First-principles data

fergusonite YNbO4 in C2/c / DFT (r2SCAN) / D_calc 5.527 g/cm^3 / ⟨d_NN⟩ 1.953 angstrom / lattice parameter a 7.080 angstrom / b 10.98 angstrom / lattice parameter c 5.092 angstrom / cell angle beta (conventional cell) 131.7 ° [measured: density 5.57 g/cm³ (β-fergusonite, calculated from cell), a = 7.645, b = 10.999, c = 5.317 Å (structure refinement by Weitzel & Schröcke, on the paper's own axes)]
Cs3Au2Br in P4/mmm / hybrid DFT (HSE06) (remark: doubtful: it includes the strain energy of another functional's geometry) / formation energy from the elements -0.82 eV/atom
Cs2GeP2 in Ibam, -3.6% (100) biaxial strain / PET-MAD-S 1.6 (machine-learned potential) / mean atomic volume 32.9 Å^3/atom
CO2 in R-3c / HSE06+D3(BJ) / softest optical mode frequency at q = 0 (negative if unstable) 10.20 cm-1
ZrVAl2 in I4/mmm / PET-MAD-S 1.6 (machine-learned potential) / bulk elastic modulus 124 GPa
SiAsH in P3m1 / r2SCAN+D3(BJ) / mean atomic volume 19.1 Å^3/atom
Ca2Pb in Fm-3m / PET-OMat-S (machine-learned potential) / softest optical mode frequency at q = 0 (negative if unstable) 120.2 cm-1 / average κ_L at 300 K 2.774 W/mK / isotropic average of the lattice thermal conductivity tensor at 300 K in the absence of isotopic disorder 2.796 W/mK
Mg3Nb2O8 in C2/m / MACE-MPA-0 (machine-learned potential) / mean atomic volume 12.4 Å^3/atom
ordered AuHgScTe0.5S2.5 in P1 / r2SCAN+SOC (remark: doubtful) / reciprocal of the direction-averaged inverse hole effective mass 1.137 m_e
NbZrCN in Pmm2 / DFT (r2SCAN) / λ_ep 0.379 / electron MFP at 300 K 9.489 nm
ZnSiN2 in R3m, at 9 GPa / QSGW / theoretical minimum direct energy gap 3.220 eV
ordered Rb0.5K0.5AgSe in P-3m1 / optPBE-vdW (remark: without LO-TO splitting) / maximum zone-center phonon frequency (no LO-TO splitting) 139 cm-1
CdSnGeO2Br2 in Cm / DFT (LDA) (remark: doubtful: it includes the strain energy of another functional's geometry) / formation energy from the elements -1.25 eV/atom
Ag2PbBr4 in C2/m, +1.5% (010) biaxial strain / DFT-PBEsol / lattice parameter a 13.62 angstrom / b 4.421 angstrom / lattice parameter c 7.575 angstrom / D_calc 5.582 g/cm^3 / ⟨d_NN⟩ 2.660 angstrom / shortest bond length from Pb to its first coordination sphere 3.012 angstrom
Li2ScRhO4 in P2/m / DFT-PBEsol / mean atomic volume 9.5 Å^3/atom
La4Ti3O12 in R-3, +0.75% (0001) biaxial strain / DFT (r2SCAN) / ε(0) 67.1